Simulation summary

Task: estimate the SevenNet-0 (machine-learned potential) result for TiVCu3In3 [P4mm] (remark: doubtful: it relaxed to a cell whose proportions differ from the given one's by over 8%).
Answer: bulk modulus 94 GPa

Task: estimate the optB88-vdW result for cadmium gallate spinel.
Answer: computed smallest direct gap 1.755 eV
Experiment gives CdGa2O4 (Fd-3m) a band gap of 3.5 eV (powder, diffuse reflectance).

Q: What does GGA-PBEsol give for CaH₁₂O₆Br₂ [P321]?
A: The lattice constant a is 8.002 Å, the lattice constant c is 3.921 Å, the density is 2.353 g/cm³, the mean distance to the nearest neighbour is 1.183 Å, the shortest distance from Ca to its first shell of neighbours is 2.424 Å and the longest distance from Ca to its first shell of neighbours is 2.561 Å.
In experiments on it, a = 8.164, c = 4.016 Å (diffraction) and the density is 2.29 g/cm³ (298 K).

Task: estimate the PBE+U result for Ni₂CrO₅ [Cmcm].
Answer: formation energy -1.3 eV/atom